antimony selenide iodide (#62), +1.5% biaxial strain in the (001) plane | rev-vdW-DF2 | V/N 32.6 Å3/atom [measured: unstrained SbSeI (Pnma): volume = 31.15 Å³/atom (diffraction)]
YSc₃Sb₃Te (#74) | PET-OMat-S (machine-learned potential) | V/N 26.8 Å3/atom
Zr₃Ge (#223) | PBEsol | V/N 19.8 Å3/atom
PdPtAuZn (I4/mmm) | PBEsol | V/N 14.8 Å3/atom
Ti4VIn3 (I4/mmm) | HSE06 | V/N 17.7 Å3/atom
Rb₂CoF₆ (#225) | CHGNet 0.3.0 (machine-learned potential) | V/N 17.7 Å3/atom [measured: volume = 16.82 Å³/atom (diffraction)]
Cu₂HgSiS₂TeSe (#1), -1.5% biaxial strain in the (001) plane | r2SCAN | V/N 21.9 Å3/atom
Sn2Pb3Si3 (Amm2) | r2SCAN | V/N 31.2 Å3/atom
ordered NbMo₀.₅W₀.₅Se₄ (#6), -1% biaxial strain in the (001) plane | r²SCAN+D3(BJ) | V/N 20.8 Å3/atom
LiKSO₄ (#82) | PBEsol | V/N 15.7 Å3/atom [measured: LiKSO4 (P63): volume = 14.12 Å³/atom (diffraction)]
Mg₂CuScS₄ (#121) | PBEsol | V/N 21.5 Å3/atom
Hf3Ge2 (P4/mbm), at 7.5 GPa | HSE06 | V/N 18.0 Å3/atom
Hf₄CoGa (#124) | r2SCAN | V/N 18.8 Å3/atom
Ca₂Rh (#139) | HISS | V/N 27.4 Å3/atom
Fe₅Ni₆Al (#71), +0.75% uniaxial strain along [001] | PET-OMat-S (machine-learned potential) | V/N 11.3 Å3/atom
ordered Ga₀.₃₇₅Al₀.₆₂₅Sb₀.₈₇₅As₀.₁₂₅ (#160) | PBEsol | V/N 28.2 Å3/atom
CsZnP (#187) | HSE06 | V/N 28.7 Å3/atom
ordered Ta₀.₂₅Nb₀.₇₅As₀.₂₅P₀.₇₅ (#8), -1.5% biaxial strain in the (001) plane | r2SCAN | V/N 16.0 Å3/atom
NiTaNb₂W₄ (#12) | PBEsol | V/N 15.7 Å3/atom
H-type lanthanum pyrosilicate (#2), -0.8% uniaxial strain along [010] | MACE-MPA-0 (machine-learned potential) | V/N 13.6 Å3/atom [measured: unstrained La2Si2O7 (P-1): volume = 13.17 Å³/atom (diffraction)]
NaCl-type erbium monophosphide | PBEsol (remark: not the ground state) | V/N 21.4 Å3/atom
SrTiV2O8 (P-3m1), +3.6% biaxial strain in the (11-20) plane | r2SCAN | V/N 15.3 Å3/atom
YMn₃Zn₉ (#12) | PBEsol (remark: not the ground state) | V/N 14.7 Å3/atom
Ta₇Ni (#139) | PBEsol | V/N 16.8 Å3/atom
MnFe (#65), +2.4% biaxial strain in the (010) plane | MEAM (force field) | V/N 12.2 Å3/atom
Cd₇BeS₆Se₂ (#156) | SevenNet-0 (machine-learned potential) | V/N 25.5 Å3/atom
Ga8N7Sb (I-42m) | PET-OMat-S (machine-learned potential) | V/N 13.5 Å3/atom
CaBiAsO₆ (#149) | revTPSS | V/N 13.5 Å3/atom
YRh₂B₂C (#139), at 20 GPa | HSE12 | V/N 11.2 Å3/atom
Cs₂HgSe₂ (#12) | r2SCAN | V/N 44.2 Å3/atom [measured: Cs2HgSe2 (Pbam): volume = 39.83 Å³/atom (100 K, diffraction)]
Pt6Ag2Zn (Fmmm), +3.6% biaxial strain in the (001) plane | HSE06 | V/N 15.8 Å3/atom
scandium orthoaluminate (#194) | r2SCAN | V/N 11.2 Å3/atom [measured: ScAlO3 (Pnma): volume = 9.30 Å³/atom (283 K, diffraction)]